Simulation summary

## Ag3Sb in Pmmn, (100) surface, 7.4 Å film
GGA-PBE results
surface energy per unit area: 0.48 J m⁻²

## TaWS<sub>4</sub> in Cm, no. 8
PET-OMat-S (machine-learned potential) results
remark: doubtful: it includes the strain energy of another functional's geometry
ΔE<sub>f</sub>: -0.91 eV per atom

## wurtzite GaAs in P6<sub>3</sub>mc, no. 186, neutral lithium interstitial, in the gallium-rich limit, using a cell of 36 atoms
SevenNet-l3i5 (machine-learned potential) results
defect formation enthalpy ΔH<sub>f</sub>: -0.60 eV

## ordered Zr<sub>0.5</sub>Ti<sub>0.5</sub>Si in P2<sub>1</sub>/m, no. 11
r²SCAN results
average volume per atom: 16.3 Å³/atom

## TiGe<sub>2</sub>O<sub>6</sub>(001) surface in C2, no. 5, 17.3-Å-thick slab
GGA-PBEsol results
computed direct band gap: 3.747 eV

## ordered In<sub>0.2</sub>Ga<sub>0.8</sub>As(100) surface in Imm2, no. 44, 8.3-Å-thick slab
PBE+D3(BJ) results
remark: doubtful: it includes the strain energy of another functional's geometry
surface energy per unit area: 0.75 J m⁻²

## In3PAsSb in Imm2, (100) surface, 10.9 Å film
GGA-PBE results
CBM depth below vacuum: 4.10 eV

## SnIn in C2/m, no. 12
GGA-PBEsol results
electronic DOS in a window of about ±0.2 eV centered on the Fermi energy: 0.471 states/eV per atom
mean Fermi speed: 12.97 10⁵ m/s

## BaCeO<sub>2</sub>F<sub>2</sub>(11-20) surface in R3m, no. 160, 4.1-Å-thick slab
SevenNet-l3i5 (machine-learned potential) results
surface energy per unit area: 0.38 J m⁻²

## ordered WS<sub>1.5</sub>Se<sub>0.5</sub> in Cm, no. 8, 2D sheet, N = 3 layers
HSE06@PBE results
computed band gap E<sub>g</sub>: 1.21 eV

## ordered MgS<sub>0.25</sub>Se<sub>0.75</sub> in Pm, no. 6, sulfur-site antimony, 1/4 substitution
vdW-DF-C09 results
remark: doubtful: it includes the strain energy of another functional's geometry
substitution energy: 4.17 eV

## ordered Al<sub>0.75</sub>Ga<sub>0.25</sub>Sb in P-43m, no. 215
GGA-PBE results
remark: doubtful
mean high-frequency relative permittivity: 14.77

## LaBiO2I2, As substituting for Bi in a sheet, 1 in 4
TPSS results
remark: doubtful
CBM depth below vacuum: 4.17 eV

## Fe<sub>2</sub>Co<sub>2</sub>PtNi in Amm2, no. 38
r²SCAN results
magnetic moment per atom: 1.74 μ_B/atom

## Ti2GaAl in Pmmm, (110) surface, 6.9 Å film
GGA-PBE results
E<sub>vac</sub> − E<sub>F</sub>: 4.29 eV

## Ga<sub>2</sub>AlAs<sub>3</sub>(100) surface in I-4m2, no. 119, 8.1-Å-thick slab
PET-MAD-S 1.6 (machine-learned potential) results
surface energy per unit area: 0.73 J m⁻²

## TaWCN in Cm, no. 8
GGA-PBEsol results
remark: doubtful: it includes the strain energy of another functional's geometry
TaWN<sub>2</sub>–TaWC<sub>2</sub> mixing energy (Pmm2 endmembers as reference): -178.9 meV per atom

## WCrPN in P3m1, no. 156
PET-OMat-S (machine-learned potential) results
C44: 178.5 GPa
max. Γ phonon freq. (computed cell): 497.8 1/cm
WCrN<sub>2</sub>–WCrP<sub>2</sub> mixing energy (P3m1 endmembers as reference): 137.1 meV per atom
Poisson's ratio (Voigt–Reuss–Hill average): 0.248
v<sub>L</sub> (polycrystal): 6.374 km/s
transverse sound velocity v<sub>t</sub> of the polycrystalline aggregate: 3.691 km/s

## ordered W<sub>0.5</sub>Mo<sub>0.5</sub>Se<sub>2</sub> in Pmmn, no. 59, 2D sheet, N = 4 layers
HSE results
ionization energy: 5.28 eV

## B2 MgAu
PET-OMAD-S (machine-learned potential) results
average volume per atom: 17.2 Å³/atom
lab value: volume = 17.48 Å³/atom (diffraction)

## AuGa<sub>2</sub>, (111) thin film, thickness of about 7 Å, with substitution of the outermost Ga by In
GGA-PBE results
average nearest-neighbour interatomic distance: 2.719 angstrom
out-of-plane distance between the outermost atoms: 6.059 angstrom
separation between a replacement atom and the closest atom in the rest of the thin film: 2.834 angstrom

## Mn<sub>3</sub>Sn(0001) surface in P6<sub>3</sub>/mmc, no. 194, 8.5-Å-thick slab
PW91 results
computed band gap E<sub>g</sub>: 0.00 eV

## Pt2Ni2GeSi in P3m1
SevenNet-l3i5 (machine-learned potential) results
compression modulus: 159 GPa

## rock-salt BaS(110) surface in Fm-3m, no. 225, 17.8-Å-thick slab
GGA-PBE results
CBM depth below vacuum: 1.89 eV
lab value: BaS (cubic, Fm-3m): electron affinity = 0.84 eV (800 K)